Q: What does r²SCAN give for YThSbTe (space group No. 123)?
A: The solar absorptance of a flat surface is 54 %, the −ε_1/ε_2 at 800 nm is 0.36, the reflectance at 800 nm is 41 % and the luminous transmittance in daylight (10 nm film) is 61 %.

Task: estimate the PBEsol result for SrCuGe3 (space group No. 107).
Answer: ρ 6.28 g/cm³ and DOS at the Fermi level 0.24 per eV per atom

As measured, Ge4As2Te7 (R-3m) has a density of 6.3 g/cm³ (trigonal, X-ray density).
Q: What does r²SCAN+rVV10 give for Ge4As2Te7 (space group No. 166)?
A: The ρ is 6.30 g/cm³ and the cohesive energy per atom is 3.08 eV/atom.

Q: What does HSE06 give for SnTaO3F (space group Cc)?
A: The computed band gap is 3.2 eV.

Task: estimate the r²SCAN result for Sc3ZrIn2N2 (space group No. 156).
Answer: E_form -1.3 eV/atom

Measurements on Zr2CS (P63/mmc) find a linear thermal expansion coefficient of 8.8 10⁻⁶/K (polycrystal, 298 to 2273 K).
Q: What does PBEsol, fully quasi-harmonic give for Zr2CS MAX phase (space group No. 194)?
A: The mean linear thermal expansion coefficient at 300 K (full QHA, PBEsol) is 6.5 ×10⁻⁶ K⁻¹.

Task: estimate the r²SCAN result for LaCuGe3 (space group No. 107).
Answer: total magnetic moment per atom 0.0 μB/atom

Task: estimate the r²SCAN result for CeThPoO6 (space group Cm).
Answer: ρ 8.96 g/cm³, signed distance to the hull of all other phases (positive above) 37 meV atom⁻¹ and cohesive energy per atom 6.20 eV/atom

Q: What does r²SCAN, averaged at 300 K give for CaHgO2 (space group R-3m)?
A: The average effective mass of holes is 1.55 m0.

Task: estimate the r²SCAN result for ThPtSb (space group No. 186).
Answer: ρ 12.13 g/cm³, signed distance to the hull of all other phases (positive above) 126 meV atom⁻¹, cohesive energy per atom 5.86 eV/atom and DOS at the Fermi level 0.48 per eV per atom

Q: What does DD-r²SCANH with spin-orbit coupling give for K2GeF6 (space group P63mc)?
A: The DD-r2SCANH minimum direct gap minus fundamental gap is 0.00 eV.

Q: What does r²SCAN give for MgMn2Bi2 (space group No. 164)?
A: The E_form is 0.0 eV/atom.